Computed values

tantalum arsenide (I4_1md), under biaxial strain of +1.6% in the (001) plane
functional: PBE
remark: without LO-TO splitting
highest optical phonon frequency at Γ: 249 cm^-1
experimental value: unstrained TaAs (non-centrosymmetric body-centred tetragonal, I41md): highest zone-centre phonon 260.9 cm⁻¹ (single crystal, 300 K, polarized Raman scattering)

Cu2CN2 (I4/mmm), (100)-plane biaxial strain: -2.25%, cell clamped out of plane
functional: vdW-DF-cx
remark: without LO-TO splitting
highest optical phonon frequency at Γ: 1995 cm^-1